[r2SCAN] 1:2 ordered perovskite barium magnesium tantalum oxide: magnetic moment = 0.00 Bohr magnetons per atom
[r2SCAN+rVV10] tetragonal BaCoS2 (P4/nmm): E_f = -1.42 eV/atom
[HSE06] ZrGeO4 (I41/a): V/N = 10.4 Å^3/atom; vs observed: volume 10.41 Å³/atom (diffraction)
[HSE06 with spin-orbit coupling] orthorhombic Ba1 Ca1 Pb1 (Pnma, no. 62): theoretical energy gap = 0.36 eV
[r2SCAN] YMnGa (Imma): magnetic moment = 0.00 Bohr magnetons per atom
[r2SCAN] hexagonal B2 Ca5 Mg2 Rh9 (P-6m2, no. 187): magnetic moment = 0.00 Bohr magnetons per atom
[HSEsol] Li4BaMgTe4 (P2/m): E_f = -1.25 eV/atom
[PBE] hexagonal Gd1 Ni1 Sb1 (P6_3/mmc, no. 194): V/N = 21.8 Å^3/atom
[r2SCAN] TlNb6S8 (P-6): ρ_calc = 6.11 g/cm^3, energy relative to competing phases = -26 meV atom⁻¹, cohesive energy Ec = 5.53 eV/atom, density of states at the Fermi energy = 0.20 per eV per atom
[PBE] hexagonal As1 Be1 Na1 (P6_3/mmc, no. 194): magnetic moment = 0.00 Bohr magnetons per atom
[vdW-DF-cx] NbSeCl (R3m): V/N = 20.6 Å^3/atom
[r2SCAN+U] orthorhombic chromic anhydride (Ama2, no. 40): ρ_calc = 2.82 g/cm^3, energy relative to competing phases = 64 meV atom⁻¹; vs observed: density 2.81 g/cm³ (orthorhombic)